First-principles data

Sr2CrSbO6 in C2/m, spins up-up-down by mBEEF => maximum spin magnetic moment on a single atom 2.850 μB, relative energy (ferromagnetic start = 0) 4.105 meV per Cr atom [experiment: Sr2CrSbO6 (P-1): ordered moment = 2.368 μB (for Cr, 2 K, neutron powder diffraction)]
PtNiF2 in R-3m by HSE06 hybrid DFT => maximum spin magnetic moment on a single atom 1.733 μB
WCoSr₂O₆ in Fm3̄m, cubic, biaxial ε∥ = +1.6%, (001) plane by HSE06 hybrid DFT => maximum spin magnetic moment on a single atom 2.715 μB [experiment: unstrained WCoSr2O6 (P21/c): ordered moment = 2.35 μB (powder, for Co, 4 K, neutron diffraction)]
AlNiSc₂O₆ in R3, rhombohedral by LDA+U => maximum spin magnetic moment on a single atom 2.132 μB